Compound & Space group & System & Functional & Mean atomic volume [Å3/atom] & observed \\
\hline
HgCu2SiSe4 & I-4, No. 82 & - & MACE-MPA-0+D3(BJ) (machine-learned potential) & 22.5 & - \\
indium arsenide & - & -1% (001) biaxial strain & SevenNet-l3i5+D3(BJ) (machine-learned potential) & 28.4 & unstrained InAs (F-43m): volume = 27.79 Å³/atom (diffraction) \\